Computed values

Task: estimate the SCAN+rVV10 result for V_F[0] (11-fold site) in orthorhombic Pb4F7I (space group #63) (24-site supercell).
Answer: computed widest band gap in the vicinity of the Fermi level 1.830 eV and computed HOMO-LUMO energy gap ΔE_HL 0.468 eV

Q: What does HSE06 give for La_Ba in monoclinic BaV3O8 (space group #11) (1 in every 4 substituted) (remark: doubtful)?
A: The computed widest band gap in the vicinity of the Fermi level is 1.954 eV.

Task: estimate the HSE06+D3(BJ) result for In substituting for Pb in BaPb2C2O6F2 (space group R-3m) (1 in 8).
Answer: computed widest band gap in the vicinity of the Fermi level 1.986 eV, computed HOMO-LUMO energy gap ΔE_HL 1.721 eV and total spin magnetic moment of the cell 1 μ_B

Task: estimate the DD-PBE0 result for Mo substituting for Cd in chalcopyrite CdSiAs2 (space group I-42d) (10% Mo).
Answer: computed widest band gap in the vicinity of the Fermi level 0.582 eV and computed HOMO-LUMO energy gap ΔE_HL 0.582 eV
In experiments on undoped CdSiAs2 (I-42d), the band gap is 1.55 eV.

Task: estimate the PBEsol result for Sb_P in tetragonal Al2BP2As (space group #119) (1 in every 18 substituted).
Answer: computed widest band gap in the vicinity of the Fermi level 0.399 eV and computed HOMO-LUMO energy gap ΔE_HL 0.399 eV

Task: estimate the PBEsol+SOC result for P_N (5-fold site) in orthorhombic CsLi2H6N3 (space group #63) (1 in every 12 substituted).
Answer: computed widest band gap in the vicinity of the Fermi level 2.107 eV and computed HOMO-LUMO energy gap ΔE_HL 2.107 eV

Q: What does rVV10 give for Sb_Bi (4-fold site) in tetragonal Bi2OS2 (space group #129) (5% Sb-doped) (remark: doubtful)?
A: The computed widest band gap in the vicinity of the Fermi level is 0.967 eV and the computed HOMO-LUMO energy gap ΔE_HL is 0.967 eV.
In experiments on Bi2OS2 (P4/nmm), the optical gap is 0.99 eV (from a Tauc plot that assumes a direct transition, at an unstated temperature, by diffuse reflectance, on a powder).

Task: estimate the DD-RSH-CAM result for rhombohedral ZrGe2N4 (space group #160).
Answer: computed widest band gap in the vicinity of the Fermi level 2.015 eV and computed HOMO-LUMO energy gap ΔE_HL 2.015 eV